Simulation summary

## AlSc6N7 (C2/m)
PBEsol results
volume: 10.8 Å³ per atom

## orthorhombic perovskite AlScO3, strontium substitutional on scandium (SrSc), substitution level 1/8
PBEsol results
net spin moment of the cell: 0.931 μB
largest spin moment on one atom: 0.118 μB

## Co5Ir (Cm), (010)-oriented surface, 6.4-Å-thick slab
PBEsol results
mean distance to the nearest neighbour: 2.395 Å
distance between the film's outermost nuclei: 5.101 Å
shortest distance between two atoms: 2.340 Å

## GaNiO3, (001) surface slab, ~9 Å slab cut parallel to {0001} of the hexagonal parent structure, with In occupying the outermost Ga sites
r2SCAN results
largest spin moment on one atom: 1.618 μB

## CoSn2 (I4/mcm), Rh substituting for Co, 1 in 8
r2SCAN results
density of states within about 0.4 eV of the Fermi level: 0.472 states/eV per atom

## Zn2CdRb2S4 (C2/m), neutral zinc vacancy (VZn), 36-atom simulation cell, with respect to the elemental phases
vdW-DF results
remark: doubtful: it includes the strain energy of another functional's geometry
formation energy: 3.05 eV

## Bi2Sr2O2Se3 (C2/m), (010)-oriented surface, 8.1-Å-thick slab
rev-vdW-DF2 results
calculated smallest direct gap: 1.519 eV

## kotulskite (PdTe) (P6_3/mmc), (11-20)-oriented surface, 12.5-Å-thick slab
HSE06 results
calculated band gap: 0.00 eV
experiment: bulk PdTe (P63/mmc): band gap 0 eV (a metal, no gap)

## Ti3N (R-3c), (10-10) surface, 4.4 Å film
r2SCAN results
work function: 3.25 eV

## SnCa4GeTe6 (C2/m)
MACE-MPA-0 (machine-learned potential) results
volume: 32.1 Å³ per atom

## Na2AcSbTe4 (P2/m), Bi substituting for Te (next to 2 Ac, 3 Na and 1 Sb), 1 in 16
HSE06 results
calculated gap between filled and empty levels: 0.000 eV

## VMoSr4O8 (Cmmm), neutral strontium vacancy (Vac_Sr) (site 2 of 2), 28 atoms per supercell
r2SCAN+D3(BJ)-ATM results
density of states within about 0.4 eV of the Fermi level: 0.249 states/eV per atom
largest spin moment on one atom: 1.094 μB